Mo2 S1 Se3 [Pmn2<sub>1</sub>], (001) biaxial strain, ε = -2.4% / HSE06 / calculated energy band gap: 1.46 eV
Mo4 S5 Se1 Te2 [Cm], (100) biaxial strain, ε = +1.5% / PBE0@PBE / calculated energy band gap: 1.52 eV
Cs2 Ni1 O2 [I4/mmm] / PBEsol / volume: 25.4 Å3/atom
Co1 Ir2 Ru1 [C2/m], (001) biaxial strain, ε = +0.8% / MACE-MPA-0 (machine-learned potential) / total energy per atom referenced to zero strain: 3.282 meV atom⁻¹ / average in-plane normal stress (+ tensile, − compressive): 4.757 GPa
K4 P2 Zn1 [R-3m], +1% biaxial (0001) strain at constant perpendicular cell length / RPBE / calculated direct gap E<sub>g</sub>,dir: 1.163 eV
copper gallium oxide (CuGaO<sub>2</sub>) [Cmc2<sub>1</sub>], under 5 GPa / PBEsol / maximum first-shell bond length around oxygen: 2.066 Å / ΔV/V: -3.478 %
MgZnO2 [P-4m2] / r2SCAN / volume: 11.8 Å3/atom
ScCoNiO4 [Pmc21] / PBE+U / largest single-site spin moment (m<sub>max</sub>): 1.980 μ_B
Al1 As1 In2 P2 [Imm2], -3% axial strain along [010] at fixed cross-section / PBEsol / direction-averaged hole mass m<sub>h</sub> (harmonic mean): 0.194 mₑ / total energy per atom referenced to zero strain: 8.797 meV atom⁻¹ / σ (uniaxial, tension positive): -3.884 GPa
Si4 Ti3 V1 [Pmmm], [100] axis strained uniaxially by -2.4% / PBEsol / DOS near E<sub>F</sub> (about ±0.2 eV): 0.588 states/eV per atom / σ (uniaxial, tension positive): -3.814 GPa
YScGaN3 [Imm2] / r2SCAN / electron effective mass: 0.39 mₑ
indium bismuthide (InBi) [P6<sub>3</sub>/mmc] / LDA / volume: 29.6 Å3/atom [measured: InBi (P4/nmm): volume = 29.88 Å³/atom (diffraction)]